Calculated properties

LAK run on SrTa2Si2C in P4/mmm finished: E_form = -0.44 eV/atom
HSE06+BSE run on CaO2 in Immm, -2.25% biaxial strain in the (100) plane finished: E_b (lowest direct exciton) = 2.136 eV
SCAN0 run on Al5P3As2 in R3m finished: theoretical minimum direct band gap = 4.045 eV
HSE run on RhIr2Mg3 in P4/mmm, on the lattice of RhNi2Mg3 (remark: without LO-TO splitting) finished: maximum zone-center phonon frequency (no LO-TO splitting) = 369 cm^-1
DFT-LDA run on 3R-MoS2 in R3m, +2% uniaxial strain along [1-100] finished: volume per atom = 17.0 Å3/atom [expt.: unstrained MoS2 (R3m): volume 17.68 Å³/atom (diffraction)]
PBEsol+D3 run on B2AsSb in R3m finished: volume per atom = 15.5 Å3/atom
HSE run on LiAgO in Cmmm finished: Voigt–Reuss–Hill shear modulus = 39.26 GPa, VRH Young's modulus = 101.4 GPa, largest normal-mode wavenumber at the simulation cell's Brillouin-zone center = 614.8 cm^-1, Poisson's ratio (Voigt–Reuss–Hill average) = 0.291, longitudinal sound velocity v_l (polycrystalline) = 4.745 km s⁻¹, speed of sound (shear waves, polycrystal) = 2.577 km s⁻¹
GGA-PBEsol run on InCdBiCl6 in P312 finished: theoretical VBM–CBM gap = 2.74 eV
AM05 run on MnFeCo2Ni6 in Pm (remark: doubtful: it includes the strain energy of another functional's geometry) finished: E_form = 0.04 eV/atom
DFT-LDA run on Hg2SnGeP4 in I-4 finished: volume per atom = 23.3 Å3/atom
HSE run on WRuPtNi in Pmmm finished: average DOS within approximately ±0.4 eV of the Fermi level = 0.546 states/eV per atom, largest normal-mode wavenumber at the simulation cell's Brillouin-zone center = 238.5 cm^-1, enthalpy of mixing ΔH_mix from the P4/mmm end members WRu2Ni and WPt2Ni = -52.64 meV atom⁻¹
rev-vdW-DF2 run on HfTi2Te6 in P-31m finished: average DOS within approximately ±0.2 eV of the Fermi level = 0.481 states/eV per atom